Q: What does r2SCAN give for Li2AuSn (F-43m, cubic)?
A: The volume is 17.0 Å3/atom.
Measurements on it find a volume of 16.68 Å³/atom (diffraction).

Q: What does GW (G0W0 from PBE) give for SrCa2F6 (P-3m1, trigonal)?
A: The theoretical lowest direct band-gap energy E_dir is 10.59 eV.

Q: What does PBE+D3(BJ) give for Zn3S2Se (P3m1, trigonal) (-4.5% biaxial strain in the (0001) plane, other dimensions held)?
A: The total energy per atom referenced to zero strain is 46.14 meV per atom and the mean biaxial stress (tension positive) is -8.764 GPa.

Q: What does rev-vdW-DF2 give for MnTe2 (P6_3/mmc, hexagonal)?
A: The volume is 25.0 Å3/atom.
In experiments on MnTe2 (Pa-3), the volume is 27.89 Å³/atom (diffraction).

Task: estimate the r2SCAN result for ordered HgS0.5Te0.5 (R3m, rhombohedral).
Answer: DOS within ~0.2 eV of E_F 0.044 states/eV per atom

Task: estimate the PBEsol result for Sc2InN3 (C2/m, monoclinic) (+1.5% shear strain between [010] and [100]).
Answer: mean nearest-neighbour distance 2.236 angstrom, smallest first-neighbour distance of nitrogen 2.194 angstrom and largest N–ligand distance in the first coordination shell 2.340 angstrom

Task: estimate the PBE result for NaMoSO (R3m, rhombohedral).
Answer: DOS within ~0.2 eV of E_F 0.416 states/eV per atom and average Fermi velocity 4.463 10⁵ m/s

Q: What does PBE give for fluorite-type SrCl2 (-1% biaxial strain in the (001) plane)?
A: The static relative permittivity is 8.2.
Experimentally, unstrained SrCl2 (Fm-3m) has a static permittivity of 9.19 (298 K).